Compound & Space group & Case & experiment & Method & Remark & Result \\
\hline
SnSb & P4/mmm & - & - & WC & - & density of electronic states g(E) within roughly 0.2 eV on either side of the Fermi level 0.544 states/eV per atom \\
ordered Hf₀.₅Zr₀.₅O₂ & #59 & shear strain of +4.5% between the [100] and [001] directions & - & HSE06@PBE & - & calculated energy gap 6.30 eV \\
W3MoS6Se2 & P3m1 & - & - & MACE-MPA-0 (machine-learned potential) & doubtful: it includes the strain energy of another functional's geometry & E_f -0.73 eV atom⁻¹ \\
Sc2O3 & Ia-3 & on the lattice of Lu2O3 & unstrained Sc2O3 (Ia-3): highest zone-centre phonon = 669 cm⁻¹ (powder, Raman) & PET-MAD-S 1.6 (machine-learned potential) & without LO-TO splitting & top zone-centre optical mode 555 cm⁻¹ \\
FePdNi₆ & #123 & - & - & PET-OMat-S (machine-learned potential) & - & E_f -0.03 eV atom⁻¹ \\
Co₂TlF₆ & #1 & - & - & r2SCAN meta-GGA & - & largest atomic spin magnetic moment 2.780 μ_B \\
Ga2TiO5 & C2/c & +1.6% uniaxial strain along [010] & - & PET-MAD-S 1.6 (machine-learned potential) & - & volume per atom 10.2 A^3/atom \\
TiTaSi4 & F222 & +1% biaxial strain in the (010) plane & - & r2SCAN meta-GGA & - & volume per atom 14.5 A^3/atom \\
Sr3Pt2S7 & C2/m & at 1 GPa & - & r2SCAN+rVV10 & - & volume per atom 21.7 A^3/atom \\
cubic tricesium antimonide & - & -3% axial strain along [110] at fixed cross-section & - & PBE+rVV10L & doubtful & hole effective mass (harmonic mean over directions) 0.692 m_0 \\
ordered GeS₀.₂₅Se₀.₂₅Te₀.₅ & - & isolated sheet, under an in-plane biaxial strain of +1% & - & HSE06@PBE & - & calculated lowest direct bandgap 0.990 eV \\
marshite (copper monoiodide) & - & - & band gap = 3.12 eV & B3LYP & - & calculated energy gap 3.07 eV \\
LuTaO₄ (lutetium orthotantalate) & #115 & - & - & GW (G0W0@PBE) & doubtful & calculated energy gap 2.24 eV \\
PtCu₂ & #12 & (001) biaxial strain, ε = +3% & - & DFT (PBE) & - & volume per atom 13.8 A^3/atom \\
Sr2TiNbO6 & P4/mmm & -2% biaxial strain in the (001) plane & - & vdW-DF-cx & - & density of electronic states g(E) within roughly 0.2 eV on either side of the Fermi level 0.194 states/eV per atom \\
TiW₂NbO₈ & #47 & - & - & DFT (PBE) & - & density of electronic states g(E) within roughly 0.4 eV on either side of the Fermi level 0.469 states/eV per atom \\
GaSb (gallium(III) antimonide) & - & - & - & DFT-LDA & - & volume per atom 27.8 A^3/atom \\
Sn₃Ge₂Si & #156 & - & - & PET-OMat-S (machine-learned potential) & - & lowest Γ-point phonon frequency excluding acoustic modes (imaginary reported as negative) 42.68 cm⁻¹ \\
ordered Ga₀.₈Al₀.₂Sb₀.₂As₀.₈ & #119 & - & - & DFT (PBEsol) & - & calculated lowest direct bandgap 0.356 eV \\
Sn7Si5 & C2 & - & - & PET-MAD-S 1.6 (machine-learned potential) & - & E_f 0.14 eV atom⁻¹ \\
ScBAlN₃ & #156 & - & - & PET-OMAD-S (machine-learned potential) & - & C11 -55.60 GPa; C12 471.5 GPa; C13 106.8 GPa; C33 473.1 GPa; C44 -659.6 GPa \\
ordered Mg₀.₅Zn₀.₅O & #187 & -0.8% uniaxial strain parallel to [0001] & - & DFT (PBEsol) & - & strain energy per atom 0.420 meV atom⁻¹; σ (uniaxial, tension positive) -1.362 GPa \\
TlGaTe2 & - & sheet, +1.5% uniaxial strain in its plane, at right angles to a shortest lattice vector & - & DFT (PBEsol) & - & calculated energy gap 0.59 eV \\
HfSiN₂O & #9 & - & - & DFT (PBEsol) & - & lowest Γ-point phonon frequency excluding acoustic modes (imaginary reported as negative) 108.8 cm⁻¹ \\
ordered Cd₀.₅Hg₀.₅S & #156 & -1% uniaxial strain parallel to [0001] & - & DFT (PBEsol) & - & a 4.163 angstrom; unit-cell edge length c 6.683 angstrom; mass density 6.242 g/cm³; ⟨dNN⟩ 2.532 angstrom; smallest first-neighbour distance of mercury 2.541 angstrom; distance from Hg to its farthest first-shell neighbor 2.550 angstrom \\
ZnHfO₃ & #161 & - & - & HSE06 hybrid DFT & - & calculated energy gap 5.40 eV \\
ordered ZnS₀.₅Se₀.₅ & #115 & (110) biaxial strain, ε = +2.4% & - & PET-OMat-S+D3(BJ) (machine-learned potential) & - & lowest Γ-point phonon frequency excluding acoustic modes (imaginary reported as negative) 75.42 cm⁻¹ \\
Ru₂IrCuAl₄ & #47 & (100) biaxial strain, ε = +1.5% & - & SevenNet-l3i5 (machine-learned potential) & - & volume per atom 13.6 A^3/atom \\
VB & Fm-3m & - & - & AM05 & - & total density of states (TDOS) at EF 0.261 states/eV per atom; Fermi-surface average of vF 4.495 10⁵ m/s \\
Sc2InGaO6 & R3 & - & - & r2SCAN meta-GGA & doubtful: it includes the strain energy of another functional's geometry & E_f -2.88 eV atom⁻¹ \\
MoSiC2 & P3m1 & - & - & PET-OMat-S (machine-learned potential) & - & C44 32.45 GPa \\
half-Heusler LiCdP & - & - & - & r2SCAN+rVV10 & - & volume per atom 18.7 A^3/atom \\